With r2SCAN meta-GGA, we obtain for monoclinic NaCa4(BO3)3 (space group C2) a computed direct gap E_g^dir of 5.28 eV. With r2SCAN meta-GGA, we obtain for rhombohedral bismuth(III) iodide an optical permittivity ε_opt of 6.07. Measurements on BiI3 (R-3) find an electronic permittivity of 6.4 (along c). Calculations on CaRhGe2 (space group Cmcm) with r2SCAN meta-GGA yield an atomic volume of 19.8 Å3/atom. Calculations on tetragonal HfIn2SiTe (space group P4/nmm) with r²SCAN+rVV10 yield a net magnetization of 0.00 Bohr magnetons per atom. With r²SCAN+rVV10, we obtain for orthorhombic KTh2Te6 (space group Amm2) a formation enthalpy of -1.28 eV/atom. With r2SCAN meta-GGA, we obtain for cubic TbHg6Tl (space group Fm-3m) a formation enthalpy of -0.18 eV/atom. With r2SCAN meta-GGA, we obtain for tetragonal Hf2Mo3Zn (space group P4/mmm) a formation enthalpy of -0.11 eV/atom. With r²SCAN+rVV10, we obtain for rhombohedral In2ZrBr6 (space group R-3) a density of 4.64 g/cc, an energy above the convex hull of competing phases of 6 meV per atom and a cohesive energy of the solid of 3.48 eV/atom. With r2SCAN meta-GGA, we obtain for tetragonal BaAg2Sn2 (space group I4/mmm) a net magnetization of 0.00 Bohr magnetons per atom. With r2SCAN meta-GGA, we obtain for CsNaHg4 (space group P6/mmm) a formation enthalpy of -0.30 eV/atom. Calculations on monoclinic NbS2Br2 (space group C2/m) with a calculation of effective masses (r²SCAN on HSE06+D3's structure, without spin-orbit coupling) yield a m_h* along the lightest direction of 1.17 m_0, a hole effective mass in the heaviest direction of 9.18 m_0, a vertical energy spacing from the valence band edge to the next band below of 1.08 eV, a minimum interband spacing to the next-higher band over near-edge electron states of 0.57 eV and a closest approach in energy of the top valence band to the next lower band around the VBM of 0.76 eV. With G0W0 with spin-orbit coupling, we obtain for orthorhombic antimony sulfide bromide (space group Pnma) a computed energy band gap of 2.55 eV. In experiments on it, the band gap is 2.22 eV.